DFT results

Compound	Space group	Case	expt.	Functional	Atomic volume [Å^3/atom]
PtWTi2	Fm-3m	-	-	MS-B86bl	15.4
ZnSrCl4	I4_1/a	-	-	HSE	25.9
LiInO2 (lithium indium oxide)	I4_1/amd	-	-	r²SCAN	10.9
AlInPAs	P3m1	-	-	GGA-PBEsol	24.1
Hg2Zn2Se2STe	Pm	-	-	rVV10+U	27.6
PtLa2Ge3	Imm2	-	-	r²SCAN	23.2
cubic antiperovskite Ca3GeO	Pm-3m	under 8 GPa pressure	Ca3GeO (Pm-3m) at ambient pressure: volume = 21.14 Å³/atom (diffraction)	MACE-MPA-0 (machine-learned potential)	19.5
La6P4SeS	C2/m	-	-	BEEF-vdW	27.7